formula, symmetry, system, observed, method, remark, result
AlCoMnTa, "F-43m, no. 216", P = 4.5 GPa, -, mTASK, -, calculated lowest direct band-gap energy E_dir 0.732 eV
Ta2O5 (ditantalum pentoxide), "Pmmn, no. 59", -, "Ta2O5 (Amm2): band gap 4.0 eV (powder, diffuse reflectance)", BEEF-vdW, -, calculated lowest direct band-gap energy E_dir 3.213 eV
AlGa2PSb2, "P3m1, no. 156", -2% equibiaxial strain in (10-10), -, HISS, doubtful, calculated lowest direct band-gap energy E_dir 0.335 eV
SrZnO2, Pnma, at 4 GPa, "SrZnO2 (Pnma): band gap 3.95 eV (nanostructure, optical absorption edge)", DD-r2SCANH, -, calculated lowest direct band-gap energy E_dir 5.163 eV
Ga2Te5 (digallium pentatelluride), "I4/m, no. 87", +0.75% uniaxial strain parallel to [100], "Ga2Te5 (I4/m): smallest direct gap 1.36 eV (film, optical absorption corrected for scattering)", LDA (VWN), -, calculated lowest direct band-gap energy E_dir 1.007 eV
InAg2ScO4, "P-3m1, no. 164", -, -, rMS-RPBEl, -, calculated lowest direct band-gap energy E_dir 1.703 eV
Zr3SeS5, "R3, no. 146", +1% equibiaxial strain in (0001), -, DD-RSH-CAM, -, calculated lowest direct band-gap energy E_dir 2.348 eV
MgNaSb, "P4/nmm, no. 129", -, -, GW (G0W0 from r2SCAN), -, calculated lowest direct band-gap energy E_dir 2.107 eV
calcite calcium carbonate, "R-3c, no. 167", P = 16 GPa, -, r2SCAN, -, calculated lowest direct band-gap energy E_dir 5.912 eV
AgGaSe2 (silver selenogallate), "P-4m2, no. 115", -, AgGaSe2 (I-42d): band gap 1.83 eV (direct), r2SCAN0, -, calculated lowest direct band-gap energy E_dir 1.830 eV
BiPbCsCl6, "P312, no. 149", -, -, r2SCAN+D3(BJ), -, calculated lowest direct band-gap energy E_dir 3.921 eV
Cd2C3, "C2/m, no. 12", using the Mg2C3 cell parameters, -, r2SCAN+SOC, doubtful: the gap is so narrow that the bands may be crossed or inverted, calculated lowest direct band-gap energy E_dir 1.538 eV
Cu2HgSnS4, I-42m, -1.5% biaxial strain in the (001) plane, "unstrained Cu2HgSnS4 (I-42m): band gap 0.9 eV (powder, diffuse reflectance)", HSE06, -, calculated lowest direct band-gap energy E_dir 0.892 eV; strain-induced change in total energy 2.542 meV per atom; avg. in-plane stress (+ = tension) -1.213 GPa
SrPbZn2O2S2, P3m1, -, -, rev-vdW-DF2, -, calculated lowest direct band-gap energy E_dir 2.122 eV
MgCdZnSe3, Cm, -, -, r2SCAN, -, calculated lowest direct band-gap energy E_dir 1.920 eV
BaS3 (barium trisulfide), "Aea2, no. 41", -, "BaS3 (P-421m): optical gap 2.6 eV (give or take 0.1, at room temperature, from a Tauc plot of transmittance, on a polycrystalline film)", DD-PBE0+SOC, -, calculated lowest direct band-gap energy E_dir 2.649 eV